Compound, Space group, Case, Method, Mean atomic volume [Å³/atom], experimental value
InGaNAs, Pmm2, -, PBE, 19, -
RbCuS₂, Cmcm, -, PBEsol, 31, -
TiCrCoNiSb₂, R3m, 2:2 superlattice, SevenNet-l3i5 (machine-learned potential), 17, -
Al₂B₂N₂AsP, P3m1, 1:1 superlattice, PBEsol, 12, -
MnCoPt2Pd2Ni2, Pmmm, 1 + 1 superlattice, PET-OMat-S (machine-learned potential), 14, -
Cd₂TeSe, P6₃mc, -, r2SCAN, 32, -
Rh₂SiGe, Pmc2₁, 3:3 superlattice, SevenNet-0 (machine-learned potential), 15, -
Hg₂Zn₂TeSSe₂, R3m, 1:1 superlattice, Stillinger-Weber (force field), 26, -
Al₂LaSbO₆, P4/mmm, 2:2 superlattice, MACE-MPA-0 (machine-learned potential), 11, -
Al₂NP, P3m1, -, PET-MAD-S 1.6 (machine-learned potential), 15, -
TiGeSi, F222, -, r2SCAN, 15, -
TaWMo2As2P2, Pm, 1 + 1 superlattice, r2SCAN, 16, -
In₃GaTe₂SeS, P3m1, 2:2 superlattice, MACE-MPA-0+D3(BJ) (machine-learned potential), 30, -
FeNiB₂, Amm2, -, LDA, 8, -
NiPtFe₂, P4/mmm, 3:3 superlattice, SevenNet-0 (machine-learned potential), 13, -
ZrNbN2, P4/mmm, -, PET-OMat-S (machine-learned potential), 12, -
LiBiSn₂O₆, R3, -, MACE-MPA-0 (machine-learned potential), 13, -
HfTiSi₂, Pmc2₁, 1:1 superlattice, CHGNet 0.3.0 (machine-learned potential), 16, -
Zn₄TeSSe₂, P3m1, 1:1 superlattice, r2SCAN, 23, -
hcp titanium, -, -, PET-MAD-S 1.6 (machine-learned potential), 17, volume 17.66 Å³/atom (diffraction)
hcp metallic silver, -, -, PBE, 18, volume 17.81 Å³/atom (diffraction)
Ti₂Mo₂CN, Imm2, -, PET-OMAD-S (machine-learned potential), 12, -
PtNiSi₂, Pmc2₁, -, PBE, 14, -
WMoSe₄, P6̄m2, -, PET-OMAD-S+D3(BJ) (machine-learned potential), 19, -
MgCu₂Sn, P6₃/mmc, -, MACE-MPA-0 (machine-learned potential), 17, -
ZrVRe, Imma, -, BLYP, 18, -
Al₂Ga₂P₂AsSb, Cm, 4:4 superlattice, PBEsol, 23, -
CdHgO2, P4/nmm, 2 + 2 superlattice, PET-OMat-S (machine-learned potential), 14, CdHgO2 (C2/m): volume 15.04 Å³/atom (diffraction)
NbWRe, Cmme, 2:2 superlattice, r2SCAN, 16, -
Al₂AsP, P3m1, 3:3 superlattice, PBEsol, 22, -
MoWN₂, P3m1, 4:4 superlattice, PBE, 10, -
MgGeAs2, I-42d, -, PBE, 26, -